DFT results

When C28H16S2 [P2_1/c, no. 14] (P = 3 GPa) is calculated with r2SCAN+D3(BJ), the V/N is 8.6 Å³/atom. As measured, C28H16S2 (P21/c) at ambient pressure has a volume of 10.14 Å³/atom (113 K, diffraction).
We ran DFT (r2SCAN) on Li4Sn2S5O [Cm, no. 8] and found that its V/N is 19.9 Å³/atom.
When FeSeO [P21/c] is calculated with DFT (r2SCAN), the V/N is 11.9 Å³/atom.
When Ca2SF2 [P-3m1] is calculated with DFT (r2SCAN), the V/N is 17.3 Å³/atom.
When K2PdHg2Cl8 [C2/m, no. 12] is calculated with hybrid DFT (HSE06), the V/N is 29.3 Å³/atom.
We ran DFT (PBEsol) on ordered Hf0.5Ti0.5Ag5 [I4/mmm, no. 139] (uniaxially strained by -0.5% along [001]) and found that its V/N is 16.9 Å³/atom.
We ran DFT (r2SCAN) on MgPb3Sn2Se6 [P3m1] (+1% uniaxial strain along [11-20]) and found that its V/N is 27.4 Å³/atom.
When Ta2Nb5 [I4/mmm, no. 139] (-1% isotropic strain within the (001) plane) is calculated with DFT (PBEsol), the V/N is 17.4 Å³/atom.
We ran r2SCAN+rVV10 on monoclinic CBr4 [C2/c, no. 15] (P = 6 GPa) and found that its V/N is 22.5 Å³/atom. In the lab, CBr4 (C2/c) at ambient pressure shows a volume of 31.88 Å³/atom (diffraction).
We ran r2SCAN+D3(BJ) on CO2 [P4_2/mnm, no. 136] (P = 1.5 GPa) and found that its V/N is 12.5 Å³/atom. When CO2 (Pa-3) at ambient pressure is measured, the volume is 14.82 Å³/atom (150 K, diffraction).
We ran SevenNet-0 (machine-learned potential) on Na2Ge4O9 [Pca2_1, no. 29] and found that its V/N is 12.8 Å³/atom. In the lab, Na2Ge4O9 (P-3c1) shows a volume of 11.96 Å³/atom (295 K, diffraction).
We ran PET-OMat-S (machine-learned potential) on TaNbCo2Ag4 [P-4m2] and found that its V/N is 15.7 Å³/atom.
When CdInAsS [R3m, no. 160] is calculated with hybrid DFT (HSE06), the V/N is 27.0 Å³/atom.
When PbGe3Te4 [R3m, no. 160] (P = 3 GPa) is calculated with DFT (r2SCAN), the V/N is 28.3 Å³/atom.
When Ag2In5 [C2/m, no. 12] is calculated with SevenNet-0 (machine-learned potential) (remark: doubtful: it relaxed to a cell whose proportions differ from the given one's by over 8%), the V/N is 24.3 Å³/atom.
We ran SevenNet-l3i5 (machine-learned potential) on CuMoSe4 [P1, no. 1] (ordered P1 structure with 67% unlike-atom pairs) (remark: doubtful: a label or description may not fit the structure that was computed) and found that its V/N is 20.4 Å³/atom.
When Sc3Cd2In [P4/mmm, no. 123] is calculated with DFT (r2SCAN), the V/N is 22.1 Å³/atom.
When CdHgSeTe [Pmm2] (+3% biaxial strain in the (010) plane) is calculated with vdW-DF2, the V/N is 37.7 Å³/atom.
We ran r2SCAN+SOC on Hf4AuGeC2 [P-6m2] (+1.5% biaxial strain in the (0001) plane) and found that its V/N is 16.4 Å³/atom.
When La3Rh2NiSn3 [P-62m, no. 189] is calculated with hybrid DFT (HSE06), the V/N is 22.4 Å³/atom.
When ScTi2N3 [P-3m1, no. 164] is calculated with DFT (PBEsol), the V/N is 9.8 Å³/atom.
When Pb2CdSnTe4 [P2/m, no. 10] is calculated with LAK, the V/N is 34.9 Å³/atom.
We ran DFT (PBEsol) on Mg2TaS3 [P-3m1, no. 164] and found that its V/N is 16.3 Å³/atom.
We ran N12 on ordered SnS0.2Te0.8 [R-3m, no. 166] and found that its V/N is 29.8 Å³/atom.